| crystal | symmetry | case | method | remark | result | observed |
|---|---|---|---|---|---|---|
| cubic Laves phase Ni₂Hf | - | - | optB88-vdW | - | volume 14 Å³/atom | volume 13.72 Å³/atom (diffraction) |
| Ru2Co2PtSi10 | R3m | - | DFT-PBEsol | - | density of states within about 0.4 eV of the Fermi level 0.364 states/eV per atom | - |
| Ca3Ag3AsP2 | P-6 | - | DFT-PBEsol | - | volume 20 Å³/atom | - |
| SnSSe | P2/m | +2% uniaxial strain along [001] | SevenNet-l3i5+D3(BJ) (machine-learned potential) | - | volume 25 Å³/atom | - |
| TiWTe4 | P-6m2 | - | rev-vdW-DF2 | doubtful | lattice constant c 13.87 Å | - |
| BaLi₄N₂ | I4₁/amd, No. 141 | +1% isotropic strain within the (110) plane | DFT-PBEsol | - | energy relative to the unstrained cell 0.635 meV/atom; mean in-plane stress, positive in tension 0.844 GPa | - |
| PbGeP₂ | P3m1, No. 156 | - | r2SCAN+D3(BJ) | - | lattice constant a 3.801 Å; lattice constant c 8.684 Å; density 5.224 g/cm³; mean distance to the nearest neighbour 2.406 Å; shortest distance from P to its first shell of neighbours 2.292 Å; longest distance from P to its first shell of neighbours 2.407 Å | - |
| Ga₂NAs | P3m1, No. 156 | - | DFT-PBE | - | lattice constant a 3.646 Å; lattice constant c 12.07 Å; density 5.459 g/cm³; mean distance to the nearest neighbour 2.139 Å; shortest distance from Ga to its first shell of neighbours 1.964 Å; longest distance from Ga to its first shell of neighbours 2.446 Å | - |
| Ge₄SSe₃ | Cm, No. 8 | - | DFT (LDA) | - | hole mass (harmonic mean over directions) 1.347 m_e | - |
| HgCdSSe | P3m1, No. 156 | - | DFT-PBEsol | - | volume 27 Å³/atom | - |
| SnCuAg₂ | Pm, No. 6 | +2.4% isotropic strain within the (001) plane | optB88-vdW | - | density of states within about 0.2 eV of the Fermi level 0.275 states/eV per atom | - |
| TiHfCN | P4/mmm | - | DFT-PBEsol | - | lattice constant a 3.152 Å; lattice constant c 4.370 Å; density 9.654 g/cm³; mean distance to the nearest neighbour 2.185 Å; shortest distance from Hf to its first shell of neighbours 2.185 Å; longest distance from Hf to its first shell of neighbours 2.229 Å | - |